Experiment gives MgF2 (P42/mnm) a highest zone-centre phonon of 515 cm⁻¹ (polarized Raman scattering at room temperature).
Q: What does r²SCAN give for rutile magnesium fluoride (Pnnm starting model) (remark: without LO-TO splitting)?
A: The highest optical phonon frequency at Γ is 526 1/cm.

Q: What does r2SCAN+D3(BJ)-ATM give for post-perovskite calcium stannate ([100] axis strained uniaxially by -1%) (remark: without LO-TO splitting)?
A: The highest optical phonon frequency at Γ is 702 1/cm.